{"formula": "trigonal S5SeSn3", "sg": "P3m1", "case": "+1.5% biaxial strain in (0001), no Poisson relaxation", "xc": "HSE06+D3(BJ)", "theoretical band gap [eV]": 1.74}
{"formula": "rhombohedral AuLaO2", "sg": "R-3m", "xc": "DD-r²SCANH", "theoretical band gap [eV]": 4.48}
{"formula": "rhombohedral AgF2Rb", "sg": "R-3m", "xc": "vdW-DF2", "theoretical band gap [eV]": 2.55}
{"formula": "RhZn", "sg": "Pm-3m", "xc": "HSE06", "theoretical band gap [eV]": 0.00}
{"formula": "BaCaAg2As2", "sg": "P-3m1", "case": "+2% biaxial strain in the (11-20) plane, other dimensions held", "xc": "HSE06", "theoretical band gap [eV]": 0.31}
{"formula": "orthorhombic SSn", "sg": "Pnma", "case": "+1.2% (010) biaxial strain", "xc": "HSE06", "theoretical band gap [eV]": 1.40, "expt.": "unstrained SSn (orthorhombic, Pnma): band gap = 1.07 eV (ceramic)"}
{"formula": "hexagonal Cd2MnS3", "sg": "P63mc", "case": "+1% (11-20) biaxial strain", "xc": "PBE0", "remark": "not the ground state", "theoretical band gap [eV]": 2.58}
{"formula": "rhombohedral CoH6Pt", "sg": "R-3", "xc": "PBEsol", "theoretical band gap [eV]": 0.00}